Calculated properties

According to DFT (r2SCAN), orthorhombic ZrSiGe2 (Pmm2) has a cell volume per atom of 25.8 A^3/atom.

At the PET-OMAD-S (machine-learned potential) level, tetragonal copper vanadium selenide (I-42m) shows a cell volume per atom of 20.2 A^3/atom.

Experimentally, unstrained AgAlO2 (P63/mmc) has a volume of 11.09 Å³/atom (diffraction). According to hybrid DFT (HSE06), 3R-silver aluminum oxide (ε_[1-100] = -2.4%, uniaxial) has a cell volume per atom of 10.9 A^3/atom.

According to hybrid DFT (HSE06), orthorhombic VPtGa (Cmcm) has a cell volume per atom of 15.0 A^3/atom.

According to MACE-MPA-0+D3(BJ) (machine-learned potential), rhombohedral BaBi2HfO6 (R3) has a cell volume per atom of 16.4 A^3/atom.

At the DFT (r2SCAN) level, cubic AgZn5 (F-43m) shows a cell volume per atom of 14.8 A^3/atom.

At the hybrid DFT (HSE06) level, monoclinic CuAlSSe (Pc) (50% unlike-species pairs, P1 ordering) shows a cell volume per atom of 20.2 A^3/atom.

At the DFT-PBEsol level, hexagonal LuIn3C3 (P63/mmc) shows a cell volume per atom of 15.7 A^3/atom.

At the DFT-PBEsol level, orthorhombic Pb2CSn (Ama2) shows a cell volume per atom of 25.3 A^3/atom.

According to DFT-PBEsol, tetragonal Nb3Mo2Al (P4/mmm) has a cell volume per atom of 16.4 A^3/atom.

At the DFT (r2SCAN) level, monoclinic CoCu11 (C2/m) (+3% equibiaxial strain in (010)) shows a cell volume per atom of 11.9 A^3/atom.

According to DFT (r2SCAN), monoclinic MgAgAlSe3 (Cm) (71% unlike-species pairs, Cm ordering) has a cell volume per atom of 25.2 A^3/atom.

At the DFT-PBEsol level, rhombohedral Ti3Mo2C2N3 (R3m) (under 16 GPa pressure) shows a cell volume per atom of 9.3 A^3/atom.

At the DFT (r2SCAN) level, monoclinic Zr2HfTaC2N2 (C2/m) shows a cell volume per atom of 12.0 A^3/atom.

At the MACE-MPA-0 (machine-learned potential) level, monoclinic Pb2BiTaO6 (C2/m) (-1% equibiaxial strain in (100)) shows a cell volume per atom of 15.3 A^3/atom.

At the PET-OMAD-S (machine-learned potential) level, rhombohedral Ag3Al4 (R-3m) shows a cell volume per atom of 16.2 A^3/atom.

At the PET-OMAD-S (machine-learned potential) level, WTi2IrO8 (Cmm2) (-0.75% uniaxial strain along [001]) shows a cell volume per atom of 10.6 A^3/atom.

At the MACE-MPA-0 (machine-learned potential) level, monoclinic neptunium disilicide (C2/c) (+1.5% equibiaxial strain in (001)) shows a cell volume per atom of 18.6 A^3/atom.

Measurements on unstrained NbAu2 (P6/mmm) find a volume of 16.69 Å³/atom (diffraction). According to rev-vdW-DF2, NbAu2 (P6/mmm) (-4.5% biaxial strain in the (11-20) plane) has a cell volume per atom of 16.3 A^3/atom.

At the MACE-MPA-0 (machine-learned potential) level, trigonal Y2Pt3PdAl2 (P3m1) (ε_[0001] = -1.5%, uniaxial) shows a cell volume per atom of 19.0 A^3/atom.

At the EAM (force field) level, rhombohedral Pt3Cu4 (R3m) shows a cell volume per atom of 13.0 A^3/atom.

At the PET-OMat-S (machine-learned potential) level, tetragonal RuTiTaO6 (P42nm) (-1.5% equibiaxial strain in (001)) shows a cell volume per atom of 11.1 A^3/atom.

At the OFR2 level, rhombohedral ordered Al0.5Ga0.5 (R-3m) (-1% equibiaxial strain in (0001)) (remark: doubtful: the k-mesh, or the interpolation on it, may be too coarse) shows a cell volume per atom of 16.2 A^3/atom.

At the GFN1-xTB (tight binding) level, NiPt3S4 (Fmmm) (remark: doubtful: it relaxed to a cell whose proportions differ from the given one's by over 8%) shows a cell volume per atom of 18.0 A^3/atom.